Computed values

HSE06 hybrid DFT run on Au2Pb5 [R-3m], at 1 GPa finished: mean atomic volume = 28.6 Å³/atom
MACE-MPA-0+D3(BJ) (machine-learned potential) run on YAlB2O6 [R-3] finished: mean atomic volume = 9.8 Å³/atom
GGA-PBEsol run on orthorhombic B4P3As [Amm2, No. 38] finished: mean atomic volume = 12.1 Å³/atom
PBE0-1/3 run on Mg2AgF5 [Cmcm] finished: mean atomic volume = 12.5 Å³/atom
OFR2 run on FeSi-type CoSi finished: mean atomic volume = 10.5 Å³/atom
DFT-LDA run on hexagonal Ag3C [P6322, No. 182] finished: mean atomic volume = 14.4 Å³/atom
PET-MAD-S 1.6 (machine-learned potential) run on tetragonal TiMoRu2 [P4/mmm, No. 123] finished: mean atomic volume = 14.6 Å³/atom
GGA-PBEsol run on rhombohedral Zr3TaC2N2 [R-3m, No. 166] finished: mean atomic volume = 11.8 Å³/atom
rVV10 run on monoclinic C7F5N [Pc, No. 7] finished: mean atomic volume = 12.6 Å³/atom; vs measured: C7F5N (Cmce): volume 12.91 Å³/atom (180 K, diffraction)
SevenNet-0 (machine-learned potential) run on rhombohedral CuGa4MnSe8 [R3m, No. 160] finished: mean atomic volume = 22.0 Å³/atom
r2SCAN+rVV10 run on monoclinic C4H8N2S2 [C2/c, No. 15] finished: mean atomic volume = 9.2 Å³/atom; vs measured: volume 9.57 Å³/atom (273 K, diffraction)
GGA-PBEsol run on tetragonal CoAl8 [I4/mmm, No. 139] finished: mean atomic volume = 14.9 Å³/atom
PET-OMat-S (machine-learned potential) run on cubic Ni2In [Fd-3m, No. 227] finished: mean atomic volume = 14.0 Å³/atom; vs measured: Ni2In (P63/mmc): volume 12.97 Å³/atom (diffraction)
r2SCAN meta-GGA run on tetragonal ReNCl [P4/nmm, No. 129] (remark: doubtful) finished: mean atomic volume = 15.9 Å³/atom
MACE-MPA-0 (machine-learned potential) run on trigonal TiNi2Si6 [P-3m1, No. 164], biaxial ε∥ = -3%, (0001) plane finished: mean atomic volume = 13.9 Å³/atom
GGA-PBEsol run on cubic Cd6TiO8 [Fm-3m, No. 225], pressurized to 2 GPa finished: mean atomic volume = 13.2 Å³/atom
rVV10 run on orthorhombic F [Pbca, No. 61] finished: mean atomic volume = 14.0 Å³/atom
GGA-PBEsol run on orthorhombic La4RhAg3 [Pmm2, No. 25] finished: mean atomic volume = 26.3 Å³/atom
GGA-PBEsol run on orthorhombic WCrOs [Imma, No. 74] finished: mean atomic volume = 13.8 Å³/atom
GGA-PBEsol run on monoclinic Sn2BiScSe2S3 [Cm, No. 8] finished: mean atomic volume = 25.4 Å³/atom
GGA-PBEsol run on PdNi3GeSi3 [R3], -2% uniaxial strain along [11-20] finished: mean atomic volume = 12.2 Å³/atom
GFN1-xTB (tight binding) run on tetragonal Ga4P3Bi [I-42m, No. 121] finished: mean atomic volume = 25.7 Å³/atom
GGA-PBEsol run on YCoFeGe2 [I-4m2] finished: mean atomic volume = 15.4 Å³/atom
HSE06 hybrid DFT run on tetragonal AgHg5Cu [I4mm, No. 107] finished: mean atomic volume = 20.8 Å³/atom